Simulation summary

Experiment gives Sc2O3 (Ia-3) a band gap of 6.0 eV (approximate).
Q: What does HSE06 give for Sc2O3 (No. 148)?
A: The calculated bandgap is 6.09 eV.

Q: What does the study of doping limits (r2SCAN, against HSE06's band edges) give for CdInPSe (No. 31)?
A: The VBM-referenced Fermi energy at the hole-doping limit is 0.48 eV, the n-type pinning energy below the CBM is -0.55 eV and the lower of the n-type and p-type doping limits is -0.55 eV.

As measured, Ti (P63/mmc) has a volume of 17.66 Å³/atom (diffraction).
Q: What does r2SCAN give for Ti (No. 223) (without spin polarization)?
A: The volume is 17.4 A^3/atom.

Q: What does r2SCAN give for MgPt3O6 (No. 65)?
A: The B0 is 212 GPa.

Task: estimate the r2SCAN result for Ca2NbO4 (No. 55).
Answer: maximum magnetic moment on an individual atom 0.41 μB, Js 0.00 T and min(E_non-FM) − EFM -30 meV per magnetic atom

Q: What does r2SCAN give for the (22-1) surface of Cu8In7VSe8S8 (C2)?
A: The γ_surf is 0.47 J/m^2.

Task: estimate the r2SCAN+U result for Bi16ZnNi7O48 (No. 12).
Answer: B0 152 GPa

Q: What does r2SCAN+rVV10 give for a Tl2MnCl4(112) slab (No. 139)?
A: The γ_surf is 0.32 J/m^2.

Task: estimate the r2SCAN result for the (10-11) surface of Nb2Mo3Ga3 (P63/mcm).
Answer: work function 4.19 eV

Task: estimate the r2SCAN, against HSE06's band edges result for Ga on C's site in C (Fd-3m).
Answer: energy of the defect's acceptor level (E_VBM = 0) 1.32 eV and depth ΔE of the deepest defect level from the closer of Ec and Ev 1.32 eV

Task: estimate the r2SCAN+rVV10 result for a Hf3Sn(100) slab (No. 86).
Answer: γ_surf 1.88 J/m^2

Q: What does PBEsol give for CaFe2O4-type SrSc2O4?
A: The shear modulus μ is 87 GPa and the E-modulus is 220 GPa.

Task: estimate the r2SCAN result for Y4HgS2 (Cmcm).
Answer: shear modulus μ 38 GPa and E-modulus 98 GPa

Task: estimate the the study of a defect (r2SCAN, against HSE06's band edges) result for an interstitial aluminum atom in Cu4Sn7S16 (No. 160).
Answer: formation energy of the defect with the Fermi level at mid-gap, under growth conditions that favour it 1.05 eV and formation energy of the interstitial with the Fermi level at midgap, referenced to the pure element -1.54 eV

Task: estimate the r2SCAN+rVV10 result for a neutral tellurium vacancy defect in SmBiTe3 (No. 160) (remark: 4f moments left out).
Answer: change in total cell magnetization due to one vacancy 0.00 μB

Task: estimate the PBEsol result for Nb3Sb (No. 223).
Answer: ΔEf -0.34 eV per atom

Task: estimate the BEEF-vdW, on RPBE's structures result for a Mg7Au2In(11-2) slab (No. 12) (slab: large).
Answer: ΔE_ads of Cl* (DFT, BEEF-vdW) -2.11 eV

Q: What does r2SCAN give for Ta5Pt (C2/m) (remark: −1.20 eV and −1.06 eV on other faces)?
A: The r²SCAN ΔE_ads(H) is -0.973 eV.

Task: estimate the r2SCAN result for Pt6Si5 (No. 11).
Answer: volume 15.3 A^3/atom

Task: estimate the HSE06 result for ordered Sn0.5Ge0.25Si0.25 (No. 122).
Answer: calculated smallest valence-to-conduction band separation at the same k-point 0.61 eV, calculated Eg (with SOC) 0.49 eV, crystal density 5.03 g/cm3 and energy relative to competing phases 91 meV/atom

Task: estimate the r2SCAN result for SrGa2O4 (No. 14).
Answer: crystal density 4.81 g/cm3, energy relative to competing phases -17 meV/atom and cohesive energy (E_coh) 5.15 eV per atom

Task: estimate the an optimally tuned hybrid with spin-orbit coupling result for CuZn2AlS4 (I-42m).
Answer: calculated bandgap 3.54 eV

Q: What does r2SCAN give for BaGa2SiS6 (No. 1)?
A: The shear modulus μ is 20 GPa and the E-modulus is 51 GPa.

Q: What does r2SCAN give for an interstitial oxygen atom in IrZn15 (No. 187)?
A: The binding energy Eb of one inserted O atom is 1.68 eV, the change in cell volume induced by one extra oxygen atom is 13.1 Å3 and the change in total magnetization of the cell upon insertion of one O atom is 0.00 μB.